Computed values

V4WC5 (P-6m2, #187), keeping the WMo4C5 lattice by hybrid DFT (HSE06) → theoretical band gap 0.0 eV
AlCuTe2 (R3m, #160) by PET-OMAD-S (machine-learned potential) (remark: without LO-TO splitting) → top optical phonon 366 cm⁻¹
SrCaPt2Zn (Imm2) by DFT-PBEsol (remark: without LO-TO splitting) → top optical phonon 208 cm⁻¹
Nb2SiC (P63/mmc, #194) by DFT (LDA) → density of states within about 0.2 eV of the Fermi level 0.356 states/eV per atom
CdSiPBi (I212121, #24) by hybrid DFT (HSE06) → theoretical smallest direct gap 0.303 eV
AlTaZr (Imma, #74) by hybrid DFT (HSE06) → energy of formation -0.3 eV per atom
CuAg2Mo2 (I4mm, #107), under 4 GPa by DFT (r2SCAN) → lattice constant a 2.651 Å, lattice constant c 21.22 Å, density 10.49 g/cm³, mean distance to the nearest neighbour 2.651 Å, shortest distance from Cu to its first shell of neighbours 2.651 Å, longest distance from Cu to its first shell of neighbours 2.710 Å
TeOF2 (P1, #1) by optPBE-vdW → volume 16 Å³ per atom [expt.: TeOF2 (P21): volume 15.07 Å³/atom (diffraction)]